Crystal  Space group  System  Method  Remark  Result  experimental value
(110)-oriented S4 Sn1 Ti1 surface  Imma  7.6 Å thick  GGA-PBE  -  CBM depth below vacuum 5.6 eV  -
Co1 Ni1 Si4  Pmmn  gallium atom occupying a silicon lattice site (10-fold site), 1 out of 16  SevenNet-l3i5 (machine-learned potential)  -  substitutional energy 0.3 eV  -
RbWN2F  P4/mmm  neutral Rb vacancy, 30-atom cell, from the pure elements  GGA-PBE  -  E_form 1.9 eV  -
Li5Bi  R32  (10-10) surface, 7.6 Å film  GGA-PBE  -  E_vac − EF 2.9 eV  -
(110)-oriented zinc-blende CdS surface  -  4.2 Å thick  PW91  -  CBM depth below vacuum 4.0 eV  CdS (P63mc): electron affinity 4.5 eV (approximate value)
Cs2Mn3S4  Ibam  Fe substituting for Mn (site 1 of 2), 16.7% Fe  GGA-PBEsol  not the ground state  length of lattice vector a 5.887 Å; cell parameter along the b axis 11.13 Å; lattice constant c 13.86 Å; average distance from the dopant site to its 4 nearest neighbors 2.307 Å; change in cell volume per atom -3.974 %  -
As1 B6 P2 Sb3  P31m  -  GGA-PBEsol  -  mixing enthalpy with respect to P3m1 B2PSb and P3m1 B2AsSb -5.375 meV atom⁻¹  -
In2S3  R-3c  -  PBE+D3(BJ)  -  calculated bandgap 0.5 eV  In2S3 (β, I41/amd): band gap 2.0 eV (direct)
3R-MoS2  -  nanosheet, 5-layer  GGA-PBEsol  doubtful  ionization energy 5.3 eV  MoS2 (2H monolayer, P63/mmc): ionisation energy 6.02 eV (monolayer, UPS)
(100)-oriented Li2 Sn5 surface  P4/mbm  15.3 Å thick  LDA  -  DOS near EF (about ±0.2 eV) 0.425 states/eV per atom  -
Fe2CoNi  Cm  -  EAM (force field)  -  bulk modulus B0 144 GPa  -
In1 N1 Ti1 Zr1  P-6m2  -  SevenNet-0 (machine-learned potential)  -  formation energy per atom -1.1 eV per atom  -
ilmenite-type NiTiO3  -  -  GGA-PBEsol  not the ground state  volumetric mass density 5.243 g/cc; mean NN distance 1.901 Å; length of lattice vector a 5.003 Å; lattice constant c 13.55 Å; avg. distance from Ni to its 6 NNs 2.034 Å  density 5.08 g/cm³, a = 5.031, c = 13.788 Å (ilmenite, 298 K)
(11-20)-oriented C1 Ge1 Sn2 surface  P3m1  7.9 Å thick  LDA  -  CBM depth below vacuum 4.3 eV  -
Nb1 Se4 W1  P-6m2  antimony atom occupying a tungsten lattice site, 1 out of 4  r2SCAN+rVV10  -  length of lattice vector a 3.475 Å; lattice constant c 12.84 Å; average distance from the dopant site to its 6 nearest neighbors 2.702 Å; change in cell volume per atom 4.461 %  -
cuprite-type Ag2O  -  -  r²SCAN  -  V/N 18 Å3/atom  volume 17.50 Å³/atom (diffraction)